Ni3Si (space group Pm-3m), on the lattice of Ni3Ge | DFT (PBE) | lowest optical phonon at the zone centre (negative if imaginary) 166.2 cm⁻¹
Rb<sub>2</sub>TaNbO<sub>6</sub> (space group Fm-3m) | WC | mean electron mass 0.39 m_e
Ca6N2PSb (space group P4/mmm) | PBE+D3(BJ) | calculated band gap 0.5 eV
YAlO3 (space group R32), +2% biaxial strain in the (0001) plane, other dimensions held | HSE06@PBE | calculated smallest direct gap 5.672 eV
ordered Sc<sub>0.8</sub>Al<sub>0.2</sub>N (space group R-3m), uniaxial strain ∥ [0001]: +1.2% | DFT (PBEsol) | lattice constant a 3.107 Å | lattice constant c 38.41 Å | density 4.295 g/cm³ | mean distance to the nearest neighbour 2.194 Å | shortest distance from N to its first shell of neighbours 2.123 Å | longest distance from N to its first shell of neighbours 2.226 Å
HgZn<sub>3</sub>Se<sub>2</sub>Te<sub>2</sub> (space group Pmm2), uniaxial strain ∥ [100]: +1.5% | Stillinger-Weber (force field) | energy relative to the unstrained cell 1.149 meV/atom | uniaxial stress, positive in tension 0.898 GPa
CoNi<sub>4</sub>Si<sub>10</sub> (space group R-3m), uniaxial strain ∥ [0001]: -1% | DFT (PBEsol) | lattice constant a 3.801 Å | lattice constant c 45.99 Å | density 4.974 g/cm³ | mean distance to the nearest neighbour 2.296 Å | shortest distance from Si to its first shell of neighbours 2.251 Å | longest distance from Si to its first shell of neighbours 2.680 Å
PdNiGeSi (space group Pm), pressurized to 3 GPa | r2SCAN+rVV10 | density of states within about 0.4 eV of the Fermi level 0.264 states/eV per atom
Ta<sub>2</sub>Si<sub>2</sub>CGe<sub>3</sub> (space group Cmm2) | DFT (LDA) (remark: doubtful: the cell's symmetry or starting geometry may have kept it from a lower structure) | density of states within about 0.4 eV of the Fermi level 0.459 states/eV per atom
ordered MoS<sub>1.25</sub>Se<sub>0.75</sub> (space group Cm) | PET-OMAD-S (machine-learned potential) (remark: doubtful: it includes the strain energy of another functional's geometry) | energy of formation -0.9 eV/atom
SnSSe, sheet | HSEsol (remark: doubtful) | electron affinity 5.2 eV
Pb<sub>5</sub>CdTe<sub>6</sub> (space group C2/m), uniaxial strain ∥ [010]: +3% | GFN1-xTB (tight binding) | energy relative to the unstrained cell 3.917 meV/atom | uniaxial stress, positive in tension 1.464 GPa
NbMoS<sub>4</sub>, two-dimensional structure, uniaxial strain of +1.5% in the sheet plane, transverse to the shortest primitive vector | DFT (PBEsol) | work function 6.0 eV
Pb<sub>3</sub>ZrTi<sub>2</sub>O<sub>9</sub> (space group Pm) | DFT (r2SCAN) (remark: doubtful: it includes the strain energy of another functional's geometry) | energy of formation -2.6 eV/atom
LiInS<sub>2</sub> (space group P3m1) | DFT (PBE) | elastic constant C13 16.28 GPa | elastic constant C33 44.13 GPa | elastic constant C44 10.52 GPa
AlAs (space group Pa-3) | DFT (r2SCAN) | density 3.997 g/cm³ | mean distance to the nearest neighbour 2.409 Å | lattice constant a 6.970 Å | shortest distance from Al to another atom 2.409 Å; vs experimental value: AlAs (phase not stated): density 3760 kg/m³ (4 K)
cubic AlBiO<sub>3</sub> | DFT (r2SCAN) | mean electron mass 0.21 m_e
Rb<sub>3</sub>GaP<sub>2</sub> (space group C2/c) | PET-OMat-S (machine-learned potential) | volume 42 Å³/atom; vs experimental value: Rb3GaP2 (Pbca): volume 34.77 Å³/atom (diffraction)
SnBiSbTe<sub>4</sub>, two-dimensional structure, ε<sub>biax</sub> = +3% in plane | DFT (r2SCAN) (remark: without LO-TO splitting) | top optical phonon 151 cm-1
Zr<sub>3</sub>TiO<sub>6</sub>Se<sub>2</sub> (space group Pm), pressurized to 3 GPa | DFT (PBE) (remark: doubtful) | mean electron mass 2.58 m_e
CdCl2-type CoCl<sub>2</sub> | vdW-DF-C09 | net moment 1.0 μB/atom
B<sub>2</sub>S<sub>2</sub>Te (space group I4<sub>1</sub>md) | DFT (PBE) | volume 17 Å³/atom
Ca7La (space group P-6m2), -3% biaxial strain in the (0001) plane | DFT (PBEsol) | density of states within about 0.2 eV of the Fermi level 1.441 states/eV per atom | energy relative to the unstrained cell 12.89 meV/atom | mean in-plane stress, positive in tension -1.673 GPa
AgTaO<sub>3</sub> (space group R-3c) | DFT (r2SCAN) | volume 12 Å³/atom; vs experimental value: AgTaO3 (R3c): volume 12.10 Å³/atom (diffraction)